Simulation summary

Compound; Space group; Functional; Result; observed
HfPo; P6₃/mmc, No. 194; DFT (r2SCAN); "lattice constant a 3.730 Å; lattice constant c 8.561 Å; density 12.47 g/cm³; mean distance to the nearest neighbour 3.036 Å"; a = 4.058, c = 6.717 Å
V₅Te₂; I4/mmm, No. 139; r²SCAN+D3(BJ); "density 7.060 g/cm³; mean distance to the nearest neighbour 2.653 Å; lattice constant a 3.190 Å; lattice constant c 23.57 Å; mean distance from the V site to its first shell of neighbours 2.823 Å"; -
Sc5Ga3; P63/mcm; MACE-MPA-0 (machine-learned potential); volume 21 Å³/atom; -
TaNbAs2; Imm2; PET-OMat-S (machine-learned potential); bulk modulus 168 GPa; -